Simulation summary

Within SevenNet-l3i5 (machine-learned potential), Pb2SnBeTe4 [C2/m] is found to have a lowest zone-centre optic mode frequency (negative when imaginary) of -216.6 cm⁻¹. Within r2SCAN+SOC, WZn2Zr5 [I4/mmm, tetragonal] is found to have a density of states N(E) averaged over approximately EF ± 0.2 eV of 1.051 states/eV per atom. C10H14MgN4O8 [P-1] (at 3 GPa) was studied in LDA (remark: doubtful), where its mh* (harmonic average over directions) equals 6.503 m_e. C3S8 [P-1, triclinic] (at 3 GPa) was studied in r2SCAN+D3(BJ) (remark: without LO-TO splitting), where its highest-frequency Γ mode without LO–TO splitting equals 1450 cm⁻¹. NpNi2 [Fd-3m] was studied in PBEsol, where its net magnetic moment μ equals 1.21 μ_B/atom. Measurements on it find a saturation moment per atom of 0.367 μB (Laves phase, polycrystal, 5 K, extrapolated to saturation). Al3CuP2Te2 [P-4m2, tetragonal] was studied in MACE-MPA-0 (machine-learned potential), where its arithmetic mean of the Voigt and Reuss shear moduli equals 27.98 GPa, its Hill Young's modulus EH equals 73.65 GPa, its stiffness matrix element C11 equals 109.4 GPa, its stiffness matrix element C12 equals 35.37 GPa, its stiffness matrix element C13 equals 54.21 GPa and its stiffness matrix element C33 equals 93.71 GPa. Within PBEsol, Cu2InTe4Y [P2/m, monoclinic] is found to have a formation energy per atom of -0.47 eV atom⁻¹. Within PET-MAD-S 1.6 (machine-learned potential), HfPo [Fm-3m, cubic] is found to have a formation energy per atom of 0.26 eV atom⁻¹. AuBa2O6W [C2/m, monoclinic] was studied in PET-OMat-S (machine-learned potential), where its average volume per atom equals 16.1 Å^3/atom. Ac2HfN2Te2 [I4/mmm, tetragonal] was studied in SevenNet-0 (machine-learned potential), where its arithmetic mean of the Voigt and Reuss shear moduli equals 35.32 GPa, its Hill Young's modulus EH equals 93.66 GPa, its stiffness matrix element C11 equals 176.8 GPa, its stiffness matrix element C12 equals 102.0 GPa, its stiffness matrix element C13 equals 46.54 GPa and its stiffness matrix element C33 equals 110.8 GPa. Within HSE06, AlNbO4 [Cmcm] is found to have a calculated Eg (direct) of 5.321 eV. Within HSE06, CdCu3S3Se [Pmm2, orthorhombic] is found to have a density of states N(E) averaged over approximately EF ± 0.2 eV of 0.524 states/eV per atom. AgLaPd4 [F-43m, cubic] was studied in SCAN (remark: doubtful: it includes the strain energy of another functional's geometry), where its formation energy per atom equals -0.58 eV atom⁻¹. Within SevenNet-0 (machine-learned potential), F3Y [P63/mmc, hexagonal] is found to have an average volume per atom of 12.0 Å^3/atom. Experiment gives F3Y (Pnma) a volume of 11.96 Å³/atom (diffraction). Mn4N [Pm-3m, cubic] (+3% biaxial strain in the (110) plane) was studied in MS1, where its density of states N(E) averaged over approximately EF ± 0.2 eV equals 0.892 states/eV per atom, its spin polarisation in the vicinity of the Fermi level equals 36.10 % and its max. atomic spin moment ms equals 3.039 μB. In the lab, unstrained Mn4N (Pm-3m) shows an ordered moment of 3.9 μB (for Mn, corner Mn site). CrInTe4 [P2/m, monoclinic] (on the lattice of CrAuTe4) was studied in HSE06, where its net magnetic moment μ equals 0.00 μ_B/atom.